First-principles data

formula  symmetry  system  functional  remark  result  observed
GaAlB2N4  Amm2  ε_biax = -2.25% in the (001) plane  r²SCAN  -  volume 8.0 Å³/atom  -
HfRhIrSn  F-43m  -  GGA-PBEsol  -  formation energy -0.66 eV/atom  -
Sn2Pb2S2TeSe  Pm  -  r²SCAN+rVV10  -  lowest optical phonon at the zone centre (negative if imaginary) 26.43 cm⁻¹  -
HF (hydrogen fluoride)  Cmc21  pressurized to 1 GPa  HSE06+D3  doubtful: two programs disagree under rVV10  volume 8.2 Å³/atom  -
Cu2InGaS4  I-4  -  HSE  -  calculated smallest direct gap 1.706 eV  -
LaRu2Ge2  I4/mmm  -  mBEEF  -  density of states within about 0.2 eV of the Fermi level 0.425 states/eV per atom  -
Zn2PBr  I-42d  -  GGA-PBEsol  -  lowest optical phonon at the zone centre (negative if imaginary) 47.29 cm⁻¹; mean electronic relative permittivity 6.715; long-wavelength refractive index (mean over directions) 2.591; birefringence (extraordinary less ordinary index) 0.046  -
Ba2RhVO6  Fm-3m  -  DFT-LDA  -  volume 11.9 Å³/atom  -
Y2Mn2Ga  Cmmm  -  TM  doubtful: it includes the strain energy of another functional's geometry  formation energy -0.06 eV/atom  -
Sn3Si11  R3m  -  PET-OMAD-S (machine-learned potential)  -  volume 22.8 Å³/atom  -
BeCu2SnTe4  I-4  -  r²SCAN  -  lattice constant a 6.022 Å; lattice constant c 11.94 Å; density 5.869 g/cm³; mean distance to the nearest neighbour 2.538 Å  -
ZrPtAg2  Cmcm  -  MACE-MPA-0 (machine-learned potential)  -  volume 18.2 Å³/atom  -
CoSnSi  P21/m  -  GGA-PBEsol  -  longitudinal speed of sound in a polycrystal 5.031 km/s; transverse speed of sound in a polycrystal 2.515 km/s; elastic Debye temperature 337.0 K  -
brownmillerite Sr2In2O5  Ima2  uniaxial [100] strain of -0.8%  r²SCAN  -  volume 15.6 Å³/atom  unstrained Sr2In2O5 (Ima2): volume 15.46 Å³/atom (diffraction)
L12 ZrAl3  Pm-3m  at 12 GPa  vdW-DF3-opt1  -  density of states within about 0.2 eV of the Fermi level 0.420 states/eV per atom; mean Fermi velocity 7.464 10⁵ m/s  -
BaY2O4 (barium yttrium oxide)  Fd-3m  -  r²SCAN  -  volume 17.6 Å³/atom  -
Zr2HfNbSe8  C2/m  -  r²SCAN+rVV10  -  shortest distance from Nb to its first shell of neighbours 2.623 Å; longest distance from Nb to its first shell of neighbours 2.623 Å  -
YScC  P2/m  uniaxial [010] strain of +0.8%  HSE  -  lowest optical phonon at the zone centre (negative if imaginary) 118.9 cm⁻¹  -
Sn2Ge3S2Te3  Cm  uniaxial [100] strain of +1%  PET-MAD-S 1.6 (machine-learned potential)  -  volume 27.5 Å³/atom  -
Mg3Y6Cu2Ni  Cmmm  -  MACE-MPA-0 (machine-learned potential)  -  formation energy -0.19 eV/atom  -
Pb6SSe4Te  P3m1  -  MVS  -  calculated band gap 0.60 eV  -
CrGeS2  R-3m  -  HSE  not the ground state  calculated band gap 0.00 eV  -
CaMgAu2Sn  F222  -  r²SCAN  -  lattice constant a 6.121 Å; lattice constant b 6.118 Å; lattice constant c 12.27 Å; density 8.341 g/cm³; mean distance to the nearest neighbour 2.849 Å; mean distance from Ca to its 16 nearest neighbours 3.548 Å  -
TlSe-type InGaTe2  -  pressurized to 2 GPa  r²SCAN+rVV10  -  volume 28.0 Å³/atom  -